First-principles data

Calculations on trigonal SrMg2MnH8 (#164) with DFT (r2SCAN) yield a V/N of 9.8 Å3/atom.

With DFT (PBE), we obtain for AgO2 (Pa-3) a V/N of 13.0 Å3/atom.

With DFT (r2SCAN), we obtain for Mg2OsIr3 (P63/mmc) (no spin) a V/N of 16.1 Å3/atom.

Calculations on YRhPtSnSi (P4/nmm) with DFT (r2SCAN) yield a V/N of 18.7 Å3/atom.

With DFT (r2SCAN), we obtain for tetragonal Pt3Ga (#123) a V/N of 14.9 Å3/atom. In the lab, Pt3Ga (P4/mbm) shows a volume of 14.76 Å³/atom (diffraction).

Calculations on CoMn2O4 (I41/a) with r2SCAN+U yield a V/N of 10.8 Å3/atom.

With DFT (r2SCAN), we obtain for tetragonal LuMn2Si2 (#139) a V/N of 15.2 Å3/atom.

Calculations on trigonal CsAlGe3O8 (#164) with r2SCAN+rVV10 yield a V/N of 15.5 Å3/atom.

Calculations on β-Pb3(PO4)2 (#166) with r2SCAN+rVV10 yield a V/N of 13.3 Å3/atom. When Pb3(PO4)2 (C2/c) is measured, the volume is 13.72 Å³/atom (diffraction).

With DFT (PBE), we obtain for Zr2Ga7Ge (Imm2) (no spin) a V/N of 18.1 Å3/atom.

Calculations on ScNi2B2 (I4/mmm) with DFT (r2SCAN) yield a V/N of 10.1 Å3/atom.

With DFT (r2SCAN), we obtain for rhombohedral Li4ZnFe3O8 (#166) a V/N of 9.0 Å3/atom.

With DFT (r2SCAN), we obtain for tetragonal Sr8NiSi (#129) a V/N of 45.7 Å3/atom.

Calculations on hexagonal ZrHgZn (#186) with DFT (PBEsol) yield a V/N of 18.7 Å3/atom.

Calculations on tetragonal BaPr2MnS5 (#140) with DFT (r2SCAN) yield a V/N of 24.3 Å3/atom. Measurements on it find a volume of 23.84 Å³/atom (diffraction).

Calculations on hexagonal Au2Ga3 (#194) with DFT (r2SCAN) yield a V/N of 18.8 Å3/atom.